1. Zr4WC5 (R-3m): r2SCAN a 3.275 Å, c-axis lattice parameter 40.17 Å, ρ_calc 8.130 g/cm³, mean NN distance 2.300 Å, minimum distance from C to its nearest neighbors 2.231 Å, longest C bond length in the first coordination shell 2.352 Å
2. ordered Sn0.25Si0.75C (P-43m): LDA mean atomic volume 11.2 A^3/atom
3. Fe3CoPt3Ni5 (Pmmm), +1.5% shear, axes [001] and [100]: PBEsol mean NN distance 2.497 Å, minimum distance from Pt to its nearest neighbors 2.543 Å, longest Pt bond length in the first coordination shell 2.687 Å
4. ordered Sn0.5Ge0.5O (R-3m): MACE-MPA-0 (machine-learned potential) mean atomic volume 15.3 A^3/atom
5. MnS (I-4m2): PBEsol maximum local spin moment 3.843 Bohr magnetons [measured: MnS (α, Fm-3m): ordered moment = 5 μB (for Mn, low temperature, neutron diffraction)]
6. Li2TaNbO6 (R-3), +1% uniaxial strain along [11-20], other dimensions held: PBEsol mean NN distance 1.986 Å, minimum distance from O to its nearest neighbors 1.978 Å, longest O bond length in the first coordination shell 2.016 Å
7. Br2Cl3F3 (Cm), +0.75% biaxial strain in the (001) plane: LDA (remark: doubtful: it relaxed to a cell whose proportions differ from the given one's by over 8%) hole effective mass mh* harmonically averaged over directions 1.836 m_e, energy difference ΔE with respect to the unstrained lattice 0.137 meV atom⁻¹, ⟨σ∥⟩ (tension positive) 0.139 GPa
8. hcp La (P6_3/mmc), biaxial ε∥ = +2%, (0001) plane: revPBE+SOC average vF 3.660 10⁵ m/s
9. LuIn2Ga (P4/mmm), uniaxially strained by +0.8% along [100]: PBEsol mean atomic volume 21.5 A^3/atom
10. ilmenite-type ZnTiO3 (R-3): LDA mean atomic volume 9.9 A^3/atom
11. La2Pt3Pd3 (P-4m2): PW91 (remark: doubtful) electronic density of states near the Fermi level (within about 0.2 eV) 0.455 states/eV per atom
12. simple cubic Bi, relaxed from Pm-3m: PBE mean atomic volume 35.2 A^3/atom [measured: Bi (R-3m): volume = 35.39 Å³/atom (diffraction)]